[DFT-PBEsol] Sr4V2O4(Se2O5)(SeO3)4 (space group Fdd2): volume = 14.8 Å³/atom; vs measured: volume = 14.90 Å³/atom (296 K, diffraction)